Simulation summary

Hf2ZrSiO8 (space group P-42m) was studied in PBEsol, where its average volume per atom equals 10.4 A^3/atom. NaCl-type CdS (under 7.5 GPa) was studied in SevenNet-0 (machine-learned potential), where its average volume per atom equals 19.2 A^3/atom. In the lab, CdS (F-43m) at ambient pressure shows a volume of 24.81 Å³/atom (diffraction). Within MACE-MPA-0 (machine-learned potential), Mn6NiBi2 intermetallic (space group P-62m) (-2% (10-10) biaxial strain) is found to have an average volume per atom of 16.9 A^3/atom. cadmium chromium vanadium oxide (CdCr2VO6) (space group R3) (+1% axial strain in the [11-20] direction) was studied in PBEsol, where its average volume per atom equals 10.3 A^3/atom. Within PBEsol, hafnium iron germanide (HfFeGe) (space group P63/mmc) is found to have an average volume per atom of 14.8 A^3/atom. rubidium lithium tungsten oxide (RbLiWO4) (space group P31c) was studied in HSE06, where its average volume per atom equals 18.8 A^3/atom. indium tin oxide (InSnO3) (space group P-31m) was studied in r²SCAN+D3(BJ), where its average volume per atom equals 17.1 A^3/atom. Gd2Co2B3C (space group P1) (under 1.5 GPa) was studied in HSE06, where its average volume per atom equals 13.5 A^3/atom. Within PBEsol, Mg5SSeTe3 (space group R3m) (-1.2% axial strain in the [1-100] direction) is found to have an average volume per atom of 29.4 A^3/atom. Within PET-OMAD-S (machine-learned potential), In3Al4AsP6 (space group R3m) is found to have an average volume per atom of 22.8 A^3/atom. Within TPSS, Cu3Au-type TiIr3 (under 2 GPa) is found to have an average volume per atom of 14.3 A^3/atom. When TiIr3 (Pm-3m) at ambient pressure is measured, the volume is 14.21 Å³/atom (diffraction). Within WC, MgCo2 (space group Fd-3m) (spins parallel) is found to have an average volume per atom of 12.9 A^3/atom. Within PET-OMAD-S (machine-learned potential), Pb2Hg2SeTe3 (space group P-4m2) is found to have an average volume per atom of 38.2 A^3/atom. Within PBEsol, CaBiSe2Br (space group C2/m) (-0.75% (001) biaxial strain) is found to have an average volume per atom of 29.2 A^3/atom. TiCo4Ir3 (space group I4/mmm) (at 9 GPa) was studied in PBEsol, where its average volume per atom equals 12.0 A^3/atom. Within rVV10, C4H6N10 (space group P21/c) is found to have an average volume per atom of 9.0 A^3/atom. Experiment gives it a volume of 9.22 Å³/atom (193 K, diffraction).